Calculated properties

Q: What does r2SCAN give for Al₂CdIn₂MgS₈ (space group Imm2)?
A: The volume is 21.0 A^3/atom.

Task: estimate the PBEsol result for L12 CuNi₃(111) (film thickness 6.0 Å).
Answer: work function 5.19 eV

When CuInO2 (R-3m) is measured, the volume is 13.60 Å³/atom (diffraction).
Q: What does PBEsol give for delafossite CuInO₂ (space group R3̄m)?
A: The volume is 13.7 A^3/atom.

Task: estimate the GFN1-xTB (tight binding) result for Ge₅Si₃ (space group P4̄3m).
Answer: bulk elastic modulus 74 GPa

Task: estimate the PBEsol result for CsRb3Ba4I12 (space group Pm).
Answer: hole effective mass (harmonic mean over directions) 0.950 m₀ and formation energy referenced to the Pnma phases of CsBaI₃ and RbBaI₃ 0.289 meV atom⁻¹

Q: What does PBEsol give for Ga2AlP2As (space group Cm)?
A: The heat of formation is -0.42 eV atom⁻¹.

Task: estimate the r2SCAN result for the (001) surface of MnS2 (space group Pa-3) (5.4 Å film) (remark: doubtful: it includes the strain energy of another functional's geometry).
Answer: E_surf 0.35 J/m²

Task: estimate the PET-OMat-S (machine-learned potential) result for C₂SiSn (space group R3m) (remark: without LO-TO splitting).
Answer: highest optical phonon frequency at Γ 782 cm^-1

Task: estimate the optB86b-vdW result for Ge₂Si₄W₃ (space group Fmm2) (remark: doubtful: it includes the strain energy of another functional's geometry).
Answer: heat of formation -0.17 eV atom⁻¹

Q: What does PBE+D3(BJ) give for a gallium atom occupying a tin lattice site in zinc-blende CSn (1 of 16 replaced) (remark: doubtful: it includes the strain energy of another functional's geometry)?
A: The ΔE_sub is 0.23 eV.

Q: What does PBEsol give for Cr₂S₄Ti(001) (space group C2/m) (film thickness 15.8 Å)?
A: The work function is 4.80 eV.

In the lab, Cs2O (R-3m) shows an electron affinity of 0.6 eV (n-type).
Q: What does r2SCAN give for Cs₂O(112̄0) (space group R3̄m) (film thickness 10.7 Å)?
A: The electron affinity is 1.21 eV.